Computed values

At the GGA-PBE level, SrCaHfSnO6 in F-43m, no. 216 (remark: doubtful: it includes the strain energy of another functional's geometry) shows a heat of formation of -2.70 eV/atom.

At the MACE-MPA-0 (machine-learned potential) level, Fe9PtPd2 in P4/mmm, no. 123 (biaxially strained by -0.5% in the (001) plane) shows a mean atomic volume of 13.0 Å^3/atom.

At the WC level, MoTiCr2N4 in P2/m (remark: doubtful: it includes the strain energy of another functional's geometry) shows a heat of formation of -1.04 eV/atom.

At the PET-OMAD-S (machine-learned potential) level, GeZnTe2 in I4/mcm, no. 140 shows a heat of formation of 0.12 eV/atom.

At the LDA level, FeNiB2 in Amm2, no. 38 (biaxially strained by -1.5% in the (001) plane) shows a density of electronic states g(E) within roughly 0.2 eV on either side of the Fermi level of 0.498 states/eV per atom, a mean Fermi speed of 2.693 10⁵ m/s, a spin polarization near EF of -1.06 % and a largest local magnetic moment (spin contribution) of 0.706 μ_B.

According to GGA-PBEsol, Sr2H2ClBr in P4mm, no. 99 (pressurized to 4 GPa) has a frequency of the lowest Γ-point optical mode (negative values denote imaginary frequencies) of 99.14 cm⁻¹, an average high-frequency dielectric constant of 4.080, a long-wavelength index of refraction (isotropic average) of 2.020 and a birefringence (ne − no) of 0.010.

At the GFN1-xTB (tight binding) level, GeSi5 in P2/m (at 2 GPa) shows a mean atomic volume of 21.8 Å^3/atom.

In experiments on NiSi (Pnma), the volume is 12.15 Å³/atom (diffraction). According to MACE-MPA-0 (machine-learned potential), NiSi (nickel monosilicide) in Fm-3m, no. 225 has a mean atomic volume of 13.2 Å^3/atom.

According to HSE06, CuSn2SbBr8 in P4mm, no. 99 (keeping the CuSn2SbCl8 lattice) has a calculated energy gap of 1.07 eV.

When InS (Pnnm) is measured, the density is 5.18 g/cm³. According to LDA, InS (indium monosulfide) in I4/mcm, no. 140 has a theoretical density of 5.251 g/cc, a mean nearest-neighbor separation of 2.664 Å, an a-axis length of 7.573 Å, a cell length c of 6.479 Å and a mean first-shell distance ⟨R⟩ for the In site of 3.188 Å.

In the lab, Pd (Fm-3m) shows a Young's modulus of 115 GPa. In the lab, Pd (fcc, Fm-3m) shows a shear modulus of 43.5 GPa. At the GGA-PBE level, hcp palladium shows a density of electronic states g(E) within roughly 0.2 eV on either side of the Fermi level of 2.403 states/eV per atom, a mean Fermi speed of 2.367 10⁵ m/s, a Hill-averaged shear modulus GH of 37.75 GPa, a Young's modulus (Voigt–Reuss–Hill average) of 105.4 GPa, an elastic stiffness constant C11 of 233.9 GPa and an elastic stiffness constant C12 of 159.5 GPa.

At the GGA-PBEsol level, Cs3CdCl5 in I4/mcm, no. 140 shows a theoretical density of 3.664 g/cc, a mean nearest-neighbor separation of 2.901 Å, an a-axis length of 9.079 Å, a cell length c of 15.14 Å and an average Cd-site bond length (4 nearest neighbors) of 2.450 Å.

According to GGA-PBEsol, NaLiSe2 in P3m1 (P3m1 order with 25% unlike pairs) has a calculated energy gap of 0.27 eV.

At the r²SCAN level, Mg3Ag4In in R-3m, no. 166 (biaxially strained by +1% in the (0001) plane) shows a perpendicular strain ε⊥ along the (0001) normal of -0.444 %.

According to CHGNet 0.3.0 (machine-learned potential), ordered W0.5Mo0.5O3 in Amm2, no. 38 has a frequency of the lowest Γ-point optical mode (negative values denote imaginary frequencies) of -68.64 cm⁻¹.

At the PBE+U level, SrMn2B2O7 in R32, no. 155 shows a net spin moment of 0.67 μB/atom.